CuBi (Pmma), sheet, 2 layers by rVV10 (remark: doubtful) -> density of states within about 0.2 eV of the Fermi level 0.292 states/eV per atom
Mo2As3 (C2/m) by DFT-HSE06 -> formation energy -0.34 eV per atom
δ-Pd₂Al₃ (#164), Ir(Al) center (6-fold site), 1 in 18 by DFT-PBEsol -> density of states within about 0.4 eV of the Fermi level 0.337 states/eV per atom
BaPd₆Sb₄ (#187), neutral Sb(Pd) center (11-fold site), 33-atom cell, from the pure elements by DFT-r2SCAN -> formation energy 1.74 eV
Na2Tl3Br5, (100) film, about 13 Å thick (on the ordered crystal's own axes) by DFT-HSE06 -> ionization potential 6.07 eV
Pt₇Ni (#225), Co(Ni) center, 1 in 4 by PBEsol+DMFT -> largest lasting moment of a d shell in the paramagnet 1.898 μB, largest instantaneous moment of a d shell 2.002 μB
LaCu₂InO₄ (#164), (112̄0) surface plane, 5.4 Å film by DFT-PBEsol -> computed smallest direct gap 0.508 eV
Ge₃Si₁₃ (#5), neutral V(Ge) center (site 2 of 2), 48-atom cell, Ge-rich by DFT-PBEsol -> formation energy 3.34 eV
Ca2GeS4 (Fddd), (001) surface, 11.3 Å film by DFT-PBEsol -> surface energy 0.41 J/m²
Sc₄BiAsSe₂ (#10), S(Se) center (site 2 of 2), 1 in 8 by vdW-DF-cx (remark: doubtful: it includes the strain energy of another functional's geometry) -> substitution energy -0.93 eV
Zr2O (P42/mnm) by DFT-PBEsol -> computed band gap 0.00 eV
K₂Po (#225), (111) surface plane, 14.3 Å film by DFT-HSE06 -> computed smallest direct gap 2.358 eV
Ta₂Mn (#139), (001) surface plane, 19.3 Å film by HSE03 -> computed band gap 0.00 eV
LiFeO₃ (#1), Ru(Fe) center (site 2 of 2), 1 in 6 by DFT-HSE06 (remark: not the ground state; doubtful) -> computed widest gap near the Fermi level 1.340 eV
Sc₂NiIn₈ (#123), neutral V(Sc) center, 33-atom cell by DFT-PBEsol -> density of states within about 0.4 eV of the Fermi level 0.411 states/eV per atom
Zr3TiMo2N6 (C2/m) by DFT-HSE06 (remark: doubtful: it includes the strain energy of another functional's geometry) -> formation energy -1.07 eV per atom
Hg₂ZnS₃ (#36) by Stillinger-Weber (force field) -> shear modulus (Hill average) 22.05 GPa, Young's modulus (Hill average) 59.88 GPa, Poisson's ratio (Hill average) 0.358, longitudinal speed of sound in a polycrystal 3.853 km/s, transverse speed of sound in a polycrystal 1.813 km/s, elastic Debye temperature 212.9 K
zinc-blende InAs (F-43m), P substituting for In, 1 in 16 by PET-OMat-S+D3(BJ) (machine-learned potential) -> substitution energy 1.82 eV
LaSnSe (#129), (100) surface plane, 16.7 Å film by DFT-r2SCAN -> work function 3.66 eV
SrIr2SnSb (P4/nmm) by HSE12s -> density of states within about 0.2 eV of the Fermi level 0.452 states/eV per atom
Ni₃Si₄ (#166), (112̄0) surface plane, 5.4 Å film by DFT-PBEsol -> density of states within about 0.2 eV of the Fermi level 0.410 states/eV per atom
ErTiGe, film with its surfaces parallel to the (001) planes, about 8 Å thick, with Y for the outermost Er by PBEsol+U+SOC -> work function 2.84 eV
LaScGa₂ (#225), (110) surface plane, 10.0 Å film by HISS -> work function 3.35 eV
Y₃PdZn₂ (#123), (110) surface plane, 5.0 Å film by DFT-PBEsol -> density of states within about 0.2 eV of the Fermi level 1.190 states/eV per atom
fluorite-type PtSn2 (Fm-3m), Ta substituting for Sn, 1 in 16 by optB88-vdW -> density of states within about 0.4 eV of the Fermi level 0.428 states/eV per atom
Sn₂PtS₆, neutral V(S) center (next to 1 Pt and 2 Sn) in a sheet, 27-atom cell by DFT-r2SCAN (remark: doubtful) -> ionization potential 5.84 eV
MnFeCu2Te4 (P-42m) by WC (remark: not the ground state) -> net magnetic moment 0.77 μB per atom
MgZn3S2TeSe (Pm) by DFT-HSE06 -> computed band gap 2.18 eV
Pb₄SSe₃ (#11) by PET-OMAD-S (machine-learned potential) -> volume 27.8 Å³ per atom
Ga₃AlB₄N₈ (#8), neutral Ga(B) center (site 2 of 3), 32-atom cell, from the pure elements by r2SCAN-L (remark: doubtful: it includes the strain energy of another functional's geometry) -> formation energy 1.79 eV
Sr5Nb4O15 (P-3m1) by DFT-r2SCAN -> volume 13.4 Å³ per atom [lab value: Sr5Nb4O15 (P-3c1): volume = 13.30 Å³/atom (293 K, diffraction)]
Mo₂RuTe₄ (#2), (010) surface plane, 13.9 Å film by DFT-HSE06 -> electron affinity 4.27 eV